hcp elemental silver by GFN1-xTB (tight binding) → volume 19 Å³/atom; vs measured: volume = 17.81 Å³/atom (diffraction)
Ti5CN4 (No. 166), +2% biaxial strain in the (0001) plane by GFN1-xTB (tight binding) → volume 10 Å³/atom
GeZn2O4 (No. 121) by PET-OMat-S (machine-learned potential) → volume 14 Å³/atom; vs measured: GeZn2O4 (R-3): volume = 13.41 Å³/atom (diffraction)
Mn2AuGa (No. 123) by MACE-MPA-0 (machine-learned potential) → volume 15 Å³/atom
MoReSe4 (R3m) by rev-vdW-DF2 → volume 20 Å³/atom
Ag2CuIn (P-6m2), at 4 GPa by LDA → volume 16 Å³/atom
GeSi4C4Sn (No. 156), +2% biaxial strain in the (10-10) plane by GFN1-xTB (tight binding) → volume 14 Å³/atom
ordered Sn0.5Ge0.5Te (No. 123) by vdW-DF2 → volume 35 Å³/atom
Co3PtSi4 (No. 146) by MACE-MPA-0 (machine-learned potential) → volume 12 Å³/atom
Ti2GaAl (Cmmm), +1.5% uniaxial strain along [010] by PBE → volume 16 Å³/atom
delafossite copper indium oxide (No. 166), +0.8% biaxial strain in the (10-10) plane by PBE → volume 14 Å³/atom; vs measured: unstrained CuInO2 (R-3m): volume = 13.60 Å³/atom (diffraction)
MnFe6Pt2Pd (No. 99), +0.5% uniaxial strain along [001] by PBEsol → volume 12 Å³/atom
Gd5Cu2Hg (I4/mcm) by PBE+U → volume 26 Å³/atom
IrPt (No. 12), at 6 GPa by PBE → volume 15 Å³/atom
rock-salt mercuric sulfide by r2SCAN → volume 21 Å³/atom; vs measured: HgS (F-43m): volume = 25.05 Å³/atom (diffraction)
TiMoCo (No. 38) by PBE → volume 15 Å³/atom